TaNb3P4 (space group Cc) (Cc order with 50% unlike pairs) was studied in PET-OMAD-S+D3(BJ) (machine-learned potential), where its shear modulus (VRH average) equals 104.9 GPa, its isotropic Young's modulus in the Voigt–Reuss–Hill (VRH) scheme equals 267.6 GPa, its ω_max(Γ) of the simulation cell equals 437.0 cm^-1, its ΔE vs. C2 order equals 0.169 meV/atom, its νH equals 0.276 and its speed of sound (longitudinal, polycrystalline) equals 6.480 km s⁻¹.
Within DFT-PBE, Y2O2Se (space group P-3m1) (+1% uniaxial strain along [0001]) is found to have a hole effective mass mh* harmonically averaged over directions of 0.638 m₀, a strain energy per atom of 0.781 meV/atom and a σ_uniaxial (tensile > 0) of 1.520 GPa.
BaFe₂O₄ (space group Cm, monoclinic) was studied in PBE+U, where its largest atomic spin magnetic moment equals 4.140 μ_B. Experimentally, BaFe2O4 (gamma, stuffed tridymite, orthorhombic Cmc2_1, Cmc21) has an ordered moment of 3.74 μB (for Fe, 300 K, neutron powder diffraction).
Within rev-vdW-DF2, ordered W₀.₅Mo₀.₅Te₂ (space group P3̄m1, trigonal) is found to have an average volume per atom of 25.6 Å3/atom.
MnZnTe₂ (space group P6̄m2, hexagonal) was studied in DFT-PBE, where its average volume per atom equals 30.0 Å3/atom.
AuBr (space group P42/ncm) (-4.5% uniaxial strain along [100]) was studied in r2SCAN+D4, where its lowest optical-branch frequency at the BZ center (negative for an imaginary mode) equals 18.63 cm^-1.
Within DFT (LDA), TaAl5 (space group R-3c) (+0.75% uniaxial strain along [0001]) is found to have an average volume per atom of 15.8 Å3/atom.
AlN (space group Fm3̄m, cubic) was studied in PW91, where its shear modulus (VRH average) equals 215.6 GPa, its isotropic Young's modulus in the Voigt–Reuss–Hill (VRH) scheme equals 503.7 GPa, its E − EZB equals 160.8 meV/atom, its νH equals 0.168 and its speed of sound (longitudinal, polycrystalline) equals 11.56 km s⁻¹. As measured, AlN (P63mc) has a shear modulus of 127 GPa (ceramic), a Poisson's ratio of 0.25 (ceramic, 298 K) and a longitudinal speed of sound of 10.79 km/s (ceramic, average over several tests, plate impact tests). As measured, AlN (hexagonal, P63mc) has a Young's modulus of 350 GPa (ceramic, approximate).